Pt, at p = 15 GPa; AM05; density of states within about 0.2 eV of the Fermi level 1.649 states/eV per atom; mean Fermi velocity 4.660 10⁵ m/s
monoclinic Ta3Mo intermetallic (P2/m), cell parameters taken from W3Mo; rev-vdW-DF2; density of states within about 0.2 eV of the Fermi level 0.955 states/eV per atom
monoclinic AsSb3 (Cm), -0.5% (100) biaxial strain; DFT (PBE) (remark: doubtful); density of states within about 0.2 eV of the Fermi level 0.102 states/eV per atom
orthorhombic InB2P3 (Fmm2); DFT-LDA (remark: doubtful); density of states within about 0.2 eV of the Fermi level 0.102 states/eV per atom
hexagonal ordered W0.5Mo0.5BiI (P-6m2); DFT (PBEsol); density of states within about 0.2 eV of the Fermi level 1.013 states/eV per atom
trigonal CoAuCu intermetallic (P3m1); DFT (PBEsol); density of states within about 0.2 eV of the Fermi level 0.939 states/eV per atom; largest spin moment on one atom 1.710 μB
TaMoIn6 (P4/mmm); PBE+rVV10L (remark: doubtful); density of states within about 0.2 eV of the Fermi level 0.295 states/eV per atom; spin polarisation near the Fermi level 25.01 %
rock-salt SnAs (Fm-3m); AM05; density of states within about 0.2 eV of the Fermi level 0.312 states/eV per atom; mean Fermi velocity 15.08 10⁵ m/s
rhombohedral Li3Ga2 intermetallic (R-3m), cell parameters taken from Li3Al2; DFT (PBE); density of states within about 0.2 eV of the Fermi level 0.200 states/eV per atom
orthorhombic HfTiN (hafnium titanium nitride) (Cmmm), -1.5% (001) biaxial strain; vdW-DF-C09; density of states within about 0.2 eV of the Fermi level 0.452 states/eV per atom
Ni4AgCuSn2 (P4/mmm), -3% biaxial strain in the (100) plane; WC; density of states within about 0.2 eV of the Fermi level 0.564 states/eV per atom
Ni (Im-3m), at 4.5 GPa; WC; density of states within about 0.2 eV of the Fermi level 1.778 states/eV per atom; mean Fermi velocity 2.630 10⁵ m/s; spin polarisation near the Fermi level -47.61 %; largest spin moment on one atom 0.515 μB; enthalpy relative to the hcp structure 75.62 meV/atom [measured: Ni (Fm-3m) at ambient pressure: ordered moment 0.6 μB (for Ni, reduced to saturation at 0 K)]
tetragonal BaNi2PAs (I4mm), +1% (001) biaxial strain; DFT (PBEsol) (remark: doubtful: the k-mesh, or the interpolation on it, may be too coarse); density of states within about 0.2 eV of the Fermi level 0.739 states/eV per atom
trigonal PbSi3Ge4 (P3m1); DFT-LDA; density of states within about 0.2 eV of the Fermi level 0.157 states/eV per atom
AgAl4 (P-6m2); r2SCAN+D4; density of states within about 0.2 eV of the Fermi level 0.346 states/eV per atom
β′-AgZn (Pm-3m), +2.25% axial strain along [110] at fixed cross-section; DFT (PBEsol); density of states within about 0.2 eV of the Fermi level 0.245 states/eV per atom; mean Fermi velocity 14.10 10⁵ m/s